[PBEsol] monoclinic CdCu2SiO4 in C2/m: mean electron mass = 0.49 electron masses
[rVV10] tetragonal PbIn2F4 in I4/mmm: volume = 19.8 Å³ per atom
[PBEsol] orthorhombic AlGaSb2 in Pmm2 (remark: doubtful): mean electronic relative permittivity = 14.81, long-wavelength refractive index (mean over directions) = 3.848
[PBEsol] tetragonal barium zirconium oxide (BaZrO3) in I4/mcm, -3% equibiaxial strain in (001): strain normal to the (001) plane = 2.027 %
[r2SCAN] tetragonal Ga4Re3MnSi4 in I4mm, ε_[110] = +3%, uniaxial: mean transverse strain = -0.695 %
[DSH] hexagonal IrRbTe2 in P6_3/mmc: computed band gap = 1.56 eV
[PET-OMat-S (machine-learned potential)] hexagonal Sn2InNi3 in P6/mmm, -1.5% equibiaxial strain in (0001): energy relative to the unstrained cell = 5.980 meV/atom, mean in-plane stress, positive in tension = -3.768 GPa
[PBEsol+DMFT] tetragonal Rh2MoMg in P4/mmm: largest lasting moment of a d shell in the paramagnet = 0.093 μB, largest instantaneous moment of a d shell = 1.786 μB, mass enhancement of the quasiparticles = 1.130
[HSE06] Ca2CdO3 in Immm: volume = 13.6 Å³ per atom
[rMS-RPBEl] trigonal Al2Ca2Se5 in P-3m1, +0.5% equibiaxial strain in (0001): computed smallest direct gap = 1.297 eV
[LDA] tetragonal CaGeO in P4/nmm: density of states within about 0.2 eV of the Fermi level = 0.206 states/eV per atom
[r2SCAN+rVV10] tetragonal NiPt2Mo in P4/mmm: density of states within about 0.2 eV of the Fermi level = 0.748 states/eV per atom, mean Fermi velocity = 3.426 10⁵ m/s, spin polarisation near the Fermi level = 62.61 %, largest spin moment on one atom = 1.444 μB
[HSE06] tetragonal NiCaPN in P4/nmm: energy of formation = -0.97 eV per atom
[optPBE-vdW] ceria (CeO2) in Fm-3m: volume = 13.7 Å³ per atom [measured: volume = 13.18 Å³/atom (298 K, diffraction)]
[r2SCAN] orthorhombic Zr2TaCN2 in Imm2: density = 9.450 g/cm³, mean distance to the nearest neighbour = 2.241 Å, lattice constant a = 3.221 Å, lattice constant b = 4.547 Å, lattice constant c = 9.681 Å, mean distance from the Ta site to its 6 nearest neighbours = 2.253 Å
[r2SCAN+rVV10] tetragonal Ni2Nb2Y in I4/mmm: volume = 17.7 Å³ per atom